Computed values

Crystal; Symmetry; System; measured; Method; Remark; Result
LiCo4O8; R-3m; -; -; r2SCAN; -; "density ρ 4.74 g/cm3; E_hull (compound itself excluded from the hull) 67 meV/atom; cohesive energy (E_coh) 4.59 eV/atom"
Mg3HfCu8; P3m1; -; -; r2SCAN; -; volume per atom 14.1 Å^3/atom
Sr2Ta5O9; P4/mmm; -; -; r2SCAN; -; "elongation ratio of the Wulff shape 1; flatness of the Wulff construction 1.148; fractional area of the dominant set of symmetry-equivalent faces on the Wulff polyhedron 31 %; area-averaged γ of the equilibrium crystal shape (ECS) 1.47 J/m^2; formation energy of a 5 nm nanoparticle -2.653 eV/atom; Wulff shape sphericity Ψ 0.90"
CdGa4Sb4Te; R3m; -; -; derived from HSE06, and from the study of doping limits (r2SCAN, against HSE06's band edges); -; width of the Fermi-level window between the doping limits 1.17 eV
Sr4Al6O12Se; I-43m; -; -; HSE06; -; computed Eg 4.13 eV
ordered CdSe0.75S0.25; Pmn2_1; Au_Cd center; -; the study of a defect (r2SCAN+rVV10, against HSE06's band edges, with one trapped carrier's self-interaction removed); -; energy of formation of the defect with the Fermi energy at the gap centre, in the growth limit that favours it 1.11 eV
Cu2GeTe2Se; Cmc2_1; -; -; r2SCAN+rVV10; -; magnetic moment 0.00 μB/atom
ZnGaPS; P3m1; -; -; DD-r2SCANH with spin-orbit coupling; -; smallest vertical gap relative to the band gap Eg, both from DD-r2SCANH 0.00 eV
ferroelectric LiNbO3; -; (01-12)-oriented surface; -; r2SCAN+rVV10; -; surface formation energy 1.08 J/m^2
Ga15NbSe40; P1; -; -; r2SCAN+rVV10; the magnetic order is undecided; magnetic moment 0.04 μB/atom
Sc2AlSi; Amm2; (001)-oriented surface; -; the study of adsorption in HSE06 (starting from r2SCAN's structures); -; E_ads(O) from HSE06 -1.917 eV
CaZnSi2O6 clinopyroxene; -; -; -; r2SCAN+U, scaled to measurement; -; r²SCAN+U emission energy Eem of Mn²⁺ 1.82 eV
Rh3ZnAl2; P-3m1; -; -; r2SCAN; -; heat of formation -0.98 eV/atom
K5BrCl4; R-3m; -; -; r2SCAN; -; magnetic moment 0.00 μB/atom
Hf20Ag3ZnSn12; P-31m; -; -; r2SCAN; -; heat of formation -0.39 eV/atom
HfZr3BN3; Pm-3m; (100)-oriented surface; -; PET-MAD, on structures that it relaxed and DFT didn't; on the HfZrN2 side of (100), with the saddle 0.56 eV below the gas; MLIP activation barrier Ea for H2O dissociation from the gas phase at MLIP-optimized geometries 0.00 eV
Cr8Ru; I4/mmm; -; -; PBEsol; the magnetic order is undecided; magnetic moment 0.00 μB/atom
Sr4Al6O12S; I-43m; (110)-oriented surface; -; r2SCAN; -; E_vac − E_VBM 4.31 eV
Hf4C3; C2/c; (24-1)-oriented surface; -; r2SCAN; -; WF 3.49 eV
Hf2RuOs; Fm-3m; (211)-oriented surface; -; r2SCAN; -; WF 3.58 eV
Tl2CuNbS4; Fddd; -; -; HSE06; -; computed Eg 2.48 eV
Nb9VO25; I-4; (100)-oriented surface; -; r2SCAN; -; E_vac − E_VBM 7.52 eV
La2C; R-3m; -; -; optB86b-vdW; -; heat of formation -0.16 eV/atom
Sr4Bi2S; I4/mmm; -; -; r2SCAN+rVV10; -; volume per atom 37.5 Å^3/atom
Fe5Ga3Ge2; C2/m; (310)-oriented surface; -; r2SCAN; -; surface formation energy 0.80 J/m^2
AsSe2; C2; -; -; vdW-DF3-opt2; -; computed Eg 0.57 eV
GaTi3N2; P6_3/mmc; (10-11)-oriented surface; -; PBEsol; -; surface formation energy 1.99 J/m^2
V2N; P4_2/mnm; -; -; r2SCAN; the magnetic order is undecided; "maximum local magnetic moment 0.18 Bohr magnetons; μ0M 0.00 T; Fermi-level spin polarization magnitude 0.00 %; energy advantage of parallel spin alignment over the best alternative arrangement -0.3 meV per magnetic atom"
NbRu6Al5; Immm; -; -; r2SCAN; -; "G 117 GPa; Young's modulus 299 GPa"
NaBa2O; Cmme; (001)-oriented surface; -; r2SCAN; on (001), N next to Ba, H to Ba and Na; "NH3 dissociation barrier relative to the adsorbed molecule at the r2SCAN level 1.14 eV; activation barrier Ea for dissociative adsorption of NH3(g) calculated with the r2SCAN functional 0.59 eV; r2SCAN TS energy for NH3 dissociation relative to the gas-phase molecule and clean surface 0.591 eV"
AgMoO2(PO4); P2_1/c; -; volume 12.73 Å³/atom (diffraction); r2SCAN; -; volume per atom 12.7 Å^3/atom
scheelite-type AgTcO4; -; (112)-oriented surface; -; HSE06, as a correction to r2SCAN+rVV10; about 0.6 eV less on a face of like energy; "ionization energy (HSE06) 8.01 eV; depth of the HSE06 conduction band minimum below the vacuum level 5.46 eV"